Calculated properties

Within r²SCAN, rhombohedral VPbO<sub>2</sub> (space group R-3m) (uniaxial strain ∥ [1-100]: +3%) is found to have an atomic volume of 15 Å³ per atom.

orthorhombic HfZrAu<sub>2</sub> (space group Pmmm) was studied in r²SCAN, where its atomic volume equals 19 Å³ per atom.

tetragonal SrHfN<sub>2</sub> (space group P4/nmm) was studied in HSE, where its computed direct band gap equals 2.570 eV.

InSb3STeSe4 (space group #8) was studied in r²SCAN+D3(BJ)-ATM, where its atomic volume equals 28 Å³ per atom.

monoclinic In<sub>2</sub>GaAsP<sub>2</sub> (space group Cm) was studied in PET-OMat-S (machine-learned potential), where its lowest zone-center optical phonon frequency (negative if imaginary) equals 40.64 cm⁻¹.

MgPb2Sn3Te6 (space group C2/m) was studied in GGA-PBEsol, where its electron band mass equals 0.19 m_0.

tetragonal Si<sub>13</sub>C (space group I-4m2) was studied in GGA-PBEsol, where its atomic volume equals 18 Å³ per atom.

orthorhombic HfSi (space group Cmcm) was studied in GGA-PBEsol, where its electron-phonon coupling strength λ equals 0.156 and its conduction-electron mean free path at 300 K equals 21.57 nm.

tetragonal Mg<sub>2</sub>GeSiAs<sub>4</sub> (space group I-42m) was studied in r²SCAN (remark: without LO-TO splitting), where its ω<sub>max</sub>(Γ) equals 399 cm⁻¹.

NaCl2F (space group P4/mmm) was studied in LDA, where its atomic volume equals 19 Å³ per atom.

Within GGA-PBEsol, Sn5Ge4Si (space group I-4) is found to have an incompressibility of 54 GPa.

tetragonal CoNi<sub>2</sub>Ga (space group P4/mmm) (uniaxial strain ∥ [001]: -3%) was studied in OFR2, where its net spin moment equals 0.5 Bohr magnetons per atom.

cubic TiNbVW (space group F-43m) was studied in PET-OMAD-S (machine-learned potential), where its atomic volume equals 15 Å³ per atom.

Within GGA-PBEsol, Sr2HfS4 (space group I4/mmm) is found to have an incompressibility of 66 GPa.

cubic TiTaMnNi (space group F-43m) (+1% (001) biaxial strain, out-of-plane dimension fixed) was studied in PET-MAD-S 1.6 (machine-learned potential), where its E<sub>strained</sub> − E<sub>unstrained</sub> equals 2.808 meV per atom and its half-trace of the in-plane stress tensor (compression negative) equals 3.263 GPa.

Within PET-OMAD-S+D3(BJ) (machine-learned potential), trigonal Se (space group P3<sub>1</sub>21) ((0001)-plane biaxial strain: -3%) (remark: doubtful: it relaxed to a cell whose proportions differ from the given one's by over 8%) is found to have an E<sub>strained</sub> − E<sub>unstrained</sub> of 6.962 meV per atom and a half-trace of the in-plane stress tensor (compression negative) of -1.823 GPa.

Within HSE06+D3, orthorhombic LiO<sub>2</sub>Cl (space group Cmcm) (at 3 GPa) is found to have a computed direct band gap of 5.266 eV.

Within OFR2, orthorhombic Y<sub>2</sub>Pd<sub>2</sub>Ge (space group Immm) is found to have an enthalpy of formation of -0.9 eV per atom.

Within GGA-PBEsol, tetragonal Rh<sub>2</sub>AgCu<sub>3</sub> (space group P4/mmm) is found to have a net spin moment of 0.1 Bohr magnetons per atom.

Within r²SCAN, NbAsS (space group Immm) (on the lattice of NbPS) (remark: without LO-TO splitting) is found to have an ω<sub>max</sub>(Γ) of 390 cm⁻¹.

trigonal In<sub>5</sub>GaN<sub>6</sub> (space group P31m) was studied in HSE, where its atomic volume equals 15 Å³ per atom.

Within HSE, tetragonal ScSnTe (space group P4/nmm) is found to have a computed E<sub>g</sub> of 0.0 eV.

ZrGa2-type TiAl<sub>2</sub> (under +6.75% shear between [100] and [001]) was studied in EAM (force field) (remark: without LO-TO splitting), where its ω<sub>max</sub>(Γ) equals 432 cm⁻¹.

B6Sb5P (space group P31m) (+3% shear strain between [11-20] and [0001]) was studied in r²SCAN, where its E<sub>strained</sub> − E<sub>unstrained</sub> equals 3.997 meV per atom and its shear stress component equals 2.537 GPa.

Within GGA-PBEsol, MgZn3S3Te (space group P3m1) is found to have a lowest zone-center optical phonon frequency (negative if imaginary) of 31.63 cm⁻¹, an isotropic average of the lattice thermal conductivity tensor at 300 K of 5.644 W m-1 K-1, a basal-plane (⊥ c) lattice thermal conductivity at T = 300 K of 6.773 W m-1 K-1, a lattice thermal conductivity in the c direction at 300 K of 3.387 W m-1 K-1 and a Tr(κ<sub>L</sub>)/3 at 300 K with zero isotopic mass variance of 5.830 W m-1 K-1.

orthorhombic MgIr<sub>3</sub> (space group Imm2) (at 12 GPa) was studied in PBEsol+SOC, where its density of states within about 0.2 eV of the Fermi energy equals 0.491 states/eV per atom and its mean Fermi velocity ⟨v<sub>F</sub>⟩ equals 5.043 10⁵ m/s.

cubic MnZrF<sub>6</sub> was studied in r²SCAN, where its net spin moment equals 0.6 Bohr magnetons per atom.

Within r²SCAN+D4, InTe (space group R3m) is found to have an atomic volume of 36 Å³ per atom. Measurements on InTe (Fm-3m) find a volume of 29.22 Å³/atom (diffraction).

MgTi2Ir (space group Fm-3m) was studied in HSE, where its computed E<sub>g</sub> equals 0.0 eV.

Within r²SCAN+SOC, Hf5Ga2C3 (space group R-3m) (remark: doubtful: it includes the strain energy of another functional's geometry) is found to have an enthalpy of formation of -0.9 eV per atom.

Mg2HfZn3 (space group P4/mmm) was studied in HSE, where its computed E<sub>g</sub> equals 0.0 eV.

Within SevenNet-0 (machine-learned potential), rhombohedral InAl<sub>4</sub>Sb<sub>3</sub>As<sub>2</sub> (space group R3m) (fixed GaAl<sub>4</sub>Sb<sub>3</sub>As<sub>2</sub> cell) is found to have a lowest zone-center optical phonon frequency (negative if imaginary) of 32.58 cm⁻¹.